Simulation summary

| Crystal | Symmetry | Case | Theory | Remark | Result | expt. |
|---|---|---|---|---|---|---|
| MgO2 | Pa-3 | -1.5% uniaxial strain along [001] | HSE06 | - | computed direct gap E_g,dir 6.682 eV; energy difference ΔE with respect to the unstrained lattice 1.560 meV/atom; uniaxial normal stress (compression negative) -3.565 GPa | MgO2 (Pa-3): optical gap 4.41 eV (nanostructure, UV-Vis absorption) |
| TiTa3 | P4/nmm | on the lattice of TiV3 | PBEsol | doubtful | basal-plane ρ_e-ph at 300 K 33.50 μΩ-cm; c-axis electron-phonon resistivity at 300 K 50.45 μΩ-cm; dimensionless electron–phonon coupling λ_el-ph 2.218; conduction-electron mean free path at 300 K 1.371 nm | - |
| InPO4 | Cmmm | - | PBEsol | - | volume 10 Å3/atom | InPO4 (Cmcm): volume 11.75 Å³/atom (diffraction) |
| ZnTi3O | P63/mmc | - | HSE06 | - | D(E) averaged from about 0.2 eV below to about 0.2 eV above E_F 0.571 states/eV per atom | - |
| La2Si2Te | R-3m | - | LDA | - | D(E) averaged from about 0.2 eV below to about 0.2 eV above E_F 0.366 states/eV per atom | - |
| AlSn3Ca2 | Cm | - | r2SCAN | without LO-TO splitting | highest Γ-point phonon frequency 237 cm^-1 | - |
| MgSb2F12 | P-1 | - | HSE06+D3(BJ) | doubtful | harmonic average of the effective mass of holes over crystal directions 8.629 m₀ | - |
| ordered Ba0.5Sr0.5Te | R3m | - | PBEsol | - | lowest optical phonon frequency at Γ (imaginary shown as negative) 75.02 cm^-1; direction-averaged optical dielectric constant 6.190; directionally averaged lattice thermal conductivity κ_L at 300 K 3.285 W/mK; in-plane (⊥ c) lattice thermal conductivity at 300 K 3.103 W/mK; lattice thermal conductivity κ_L along c at 300 K 3.647 W/mK; isotopically pure lattice thermal conductivity κ_pure at 300 K, averaged over x, y and z 3.339 W/mK | - |
| AlGa2Sc2N5 | R3m | - | HSE06 | - | computed direct gap E_g,dir 3.460 eV | - |
| VTaN2 | P31m | - | r2SCAN | doubtful | D(E) averaged from about 0.4 eV below to about 0.4 eV above E_F 0.211 states/eV per atom | - |
| Zn3MgCd2Se6 | P1 | on the lattice of Cd2MgZn3S6 | HSEsol | - | computed bandgap energy 2.6 eV | - |
| ordered Ga0.25Al0.75As | P-43m | -1.5% biaxial strain in the (001) plane | GFN1-xTB (tight binding) | - | energy difference ΔE with respect to the unstrained lattice 2.621 meV/atom; average in-plane stress (σ_xx + σ_yy)/2 (tensile > 0) -1.291 GPa | - |